| Formula | Space group | Theory | Volume [Å³ per atom] | experiment |
|---|---|---|---|---|
| B2 PdCu | Pm-3m | DFT (PBE) | 13.7 | volume 13.34 Å³/atom (diffraction) |
| CaHfIr2 | Cmcm | r2SCAN+rVV10 | 19.0 | - |
| ordered BeTe0.25Se0.75 | No. 160 | vdW-DF-cx | 18.5 | - |
| Al4Gd2PtSi2 | No. 139 | DFT (r2SCAN) | 19.1 | - |
| Y2Co2I | P-6m2 | DFT (r2SCAN) | 23.5 | - |
| SiOS | P212121 | r2SCAN+rVV10 | 17.3 | - |
| HfLuPt2 | No. 59 | r2SCAN+rVV10 | 19.4 | - |
| Hg3Zr | No. 221 | DFT (PBE) | 22.0 | volume 20.79 Å³/atom (diffraction) |
| GeLaPd | No. 194 | DFT (r2SCAN) | 23.1 | - |
| AlNaO6Ti2 | No. 148 | DFT (r2SCAN) | 10.6 | - |
| Sn2OIF | Cmme | r2SCAN+rVV10 | 21.8 | - |
| PtSSb | No. 198 | r2SCAN+rVV10 | 20.0 | - |
| L12 Rh3Th | - | r2SCAN+rVV10 | 17.1 | volume 17.73 Å³/atom (diffraction) |
| Al2O15Re2V2 | No. 155 | DFT (r2SCAN) | 15.6 | - |
| Sc2Ir2Al | C2/c | DFT (r2SCAN) | 18.0 | - |
| As2BaSi | No. 15 | DFT (r2SCAN) | 27.2 | - |